Computed values

Within HSE06 hybrid DFT, LiLuTe2 in R-3m is found to have a volume of 28 A^3/atom.

Within DFT (PBEsol), GdMn₂Si₂ in I4/mmm is found to have a volume of 15 A^3/atom.

Within DFT (PBEsol), CoNi₃Cu₂ in P4mm is found to have a volume of 11 A^3/atom.

Sc4MgCdS8 in F-43m was studied in r2SCAN meta-GGA, where its volume equals 22 A^3/atom.

Within DFT (PBEsol), Ba4GeBr4 in C2/m is found to have a volume of 42 A^3/atom.

Within MACE-MPA-0 (machine-learned potential), ordered Cd₀.₁₂₅Hg₀.₁₂₅Zn₀.₇₅Te₀.₈₇₅Se₀.₁₂₅ in Cm is found to have a volume of 31 A^3/atom.

Within r2SCAN meta-GGA, ordered SrNiSn₀.₅Si₁.₅ in Cm is found to have a volume of 20 A^3/atom.

Ag₃AuIn₈ in P422 was studied in DFT-LDA, where its volume equals 21 A^3/atom.

MgBePo₂ in P4̄m2 was studied in revTPSS, where its volume equals 31 A^3/atom.

RhNi4 in I4/m was studied in DFT (PBEsol), where its volume equals 11 A^3/atom.

Pd4PtAg3 in Pm was studied in EAM (force field), where its volume equals 15 A^3/atom.

Cd3Zn3TeS3Se2 in Cm was studied in DFT (PBEsol), where its volume equals 24 A^3/atom.

Within AM05, ordered Ca₃Sn₀.₅Si₀.₅O in P4/mmm is found to have a volume of 21 A^3/atom.

Within r2SCAN meta-GGA, TiCu₈ in I4/mmm is found to have a volume of 12 A^3/atom.

Within HSE06 hybrid DFT, Zr3TiFe2As3 in Amm2 is found to have a volume of 17 A^3/atom.

Within DFT (PBEsol), Cd2HgS2Te in I-4m2 is found to have a volume of 28 A^3/atom.

Within DFT (PBEsol), Ca2Ru4B2Sn3Si in I4mm is found to have a volume of 17 A^3/atom.

Cu₆BiAsS₈ in F4̄3m was studied in DFT (PBEsol), where its volume equals 19 A^3/atom.

FeMn₃Co₂Pt₄ in Amm2 was studied in r2SCAN meta-GGA (remark: not the ground state), where its volume equals 14 A^3/atom.

Within DFT (PBEsol), LaScAl₂ in P4/mmm is found to have a volume of 22 A^3/atom.

Within DFT-LDA, B1 plutonium monoantimonide is found to have a volume of 28 A^3/atom. As measured, it has a volume of 30.15 Å³/atom (diffraction).

Within DFT (PBEsol), Ca₃WN₃ in P6₃/m is found to have a volume of 17 A^3/atom.

KTaO3 in Amm2 was studied in DFT (PBEsol), where its volume equals 13 A^3/atom. In the lab, KTaO3 (Pm-3m) shows a volume of 12.69 Å³/atom (298 K, diffraction).

Within r2SCAN meta-GGA, Ga₂AlN₃ in C222₁ is found to have a volume of 11 A^3/atom.